r²SCAN predicts that BeAg2SnS4 (space group I-4, No. 82) has a hole mass (harmonic mean over directions) of 0.636 m_e.

HSE06 gives Zn2SnPbSb4 (space group I-4) a density of states within about 0.4 eV of the Fermi level of 0.047 states/eV per atom and an energy of mixing from ZnSnSb2 and ZnPbSb2 in the I-42d structure of 0.706 meV/atom.

r²SCAN predicts that Pt2CuAl (space group P4/mmm, No. 123) has a bulk modulus of 220 GPa.

r²SCAN+rVV10 gives BaSnF4 (space group Amm2, No. 38) an electron effective mass of 0.57 electron masses.

WC predicts that Ti4CuAg (space group Cmmm, No. 65) has a density of states within about 0.2 eV of the Fermi level of 0.628 states/eV per atom.

PBEsol gives ZnCdAt4 (space group P2221) (+1.8% shear strain between [010] and [001]) an energy relative to the unstrained cell of 0.377 meV/atom and a shear stress of 0.168 GPa.

mBEEF gives ordered In0.8Al0.2P (space group Imm2, No. 44) (remark: doubtful: the cell isn't fully relaxed) a volume of 25 Å³ per atom.

vdW-DF3-opt2 predicts that SrNb2Cu2 (space group I4/mmm, No. 139) has a density of states within about 0.2 eV of the Fermi level of 1.029 states/eV per atom.

HSE06 gives Mo2Pb3Sb (space group Fmm2, No. 42) a bulk modulus of 118 GPa.

GAM predicts that InAl4P4Sb (space group R3m, No. 160) has a hole mass (harmonic mean over directions) of 0.273 m_e.

r²SCAN gives CaZn3O4 (space group R3m, No. 160) a formation energy of -1.9 eV per atom.

vdW-DF3-opt2 predicts that Sr2SI2 (space group R-3m, No. 166) has a computed smallest direct gap of 3.284 eV.

When PdAu3 (alloy, Fm-3m) is measured, the formation enthalpy is -32 kJ/mol (298 K, direct reaction calorimetry). OFR2 gives PdAu3 (space group Pmm2) a formation energy of 0.0 eV per atom.

r²SCAN predicts that Li2AuCl (space group Fm-3m, No. 225) has a volume of 18 Å³ per atom.

r²SCAN gives Ba4N2HI (space group R-3m, No. 166) a static dielectric constant of 56.

LDA gives ZrRuFeSn (space group F-43m, No. 216) (uniaxially strained by +0.8% along [110]) a volume of 15 Å³ per atom.